Calculated properties

According to r²SCAN+DMFT at 600 K with J = 0 eV and a fixed double counting, FeNiAs₂ in P2₁/m (j: 0.0, double counting: fixed, bands: r2scan, kelvin: 600) has a DMFT magnetic-ion character of the band-edge states (lesser of the two edge values, 0 if there is no gap or a broad band defines it) of 0.00 %. According to DFT (r2SCAN), SrGaSn5 in C2/m has a density of 5.69 g/cm^3, an E_hull (compound itself excluded from the hull) of 101 meV/atom, a crystal binding energy relative to isolated atoms of 3.17 eV atom⁻¹ and a density of states at the Fermi energy of 0.18 per eV per atom. At the r²SCAN+rVV10 level, BaIn2Sn2As2 in R-3m shows a shear modulus G of 28 GPa and a tensile modulus of 70 GPa. According to DFT (r2SCAN), VPdAu in C2/c has a magnetization M of 0.00 Bohr magnetons per atom. At the hybrid DFT (HSE06) level, SrFeF5 in C2/c shows a mean AM spin splitting at the HSE06 level of 0.005 eV. According to the learned potential PET-MAD, at its own relaxed structure and not DFT's, Na₃Hg₂ in R-3m has a MLIP-relaxed volume of 25.00 Å³ per atom, a MLIP formation energy (MLIP-relaxed structures) of -0.188 eV atom⁻¹ and a ΔE_MLIP vs. competing phases (all phases MLIP-relaxed) of 43 meV/atom. When Na3Hg2 (P42/mnm) is measured, the volume is 28.31 Å³/atom (diffraction) and the formation enthalpy is -96 kJ/mol (298 K). According to r²SCAN+rVV10, PdTa₂O₇ in Cmmm has a mean atomic volume of 13.3 Å³ per atom. At the r²SCAN+rVV10 level, Mg₂HfAs in Pmm2 shows a magnetization M of 0.00 Bohr magnetons per atom. At the r²SCAN+U level, GeV₂O₅ in Fddd shows a density of 4.42 g/cm^3 and an E_hull (compound itself excluded from the hull) of 18 meV/atom. At the DFT (r2SCAN) level, Li₂Ti₂VN₅ in Cc shows a calculated energy gap of 0.66 eV. At the PBEsol+DMFT at 600 K level, iron dioxide (FeO₂) in Ima2 (double counting: following, bands: pbesol, kelvin: 600) shows a magnetic-ion contribution to the states at the poorer edge of that gap of 0.00 %. According to G0W0@HSE06, Fe2GaVO6 in R3 (start: HSE06) has a bandgap from single-shot GW on top of HSE06 of 2.23 eV, a smallest same-spin direct gap from G0W0 on top of HSE06 of 2.31 eV, a splitting between majority- and minority-spin conduction band edges in HSE06-based G0W0 of 1.76 eV and a valence band edge spin splitting (HSE06+G0W0) of 1.76 eV. At the DFT (r2SCAN) level, Y₂Mg₄C₃Se in R-3m shows a density of 3.56 g/cm^3, an E_hull (compound itself excluded from the hull) of 306 meV/atom, a crystal binding energy relative to isolated atoms of 4.31 eV atom⁻¹ and a density of states at the Fermi energy of 0.05 per eV per atom. At the r²SCAN+rVV10 level, TiMn₃RuP₄ in P2₁/m shows a mean atomic volume of 13.7 Å³ per atom. At the r²SCAN+rVV10 level, Mn₉C₂N₄ in P4₂/mnm shows a ΔE_f of -0.38 eV atom⁻¹. At the r²SCAN+U level, spinel CoCr2O4 in Fd-3m shows a density of 5.18 g/cm^3 and an E_hull (compound itself excluded from the hull) of -81 meV/atom. In experiments on it, the density is 5.14 g/cm³ (cubic).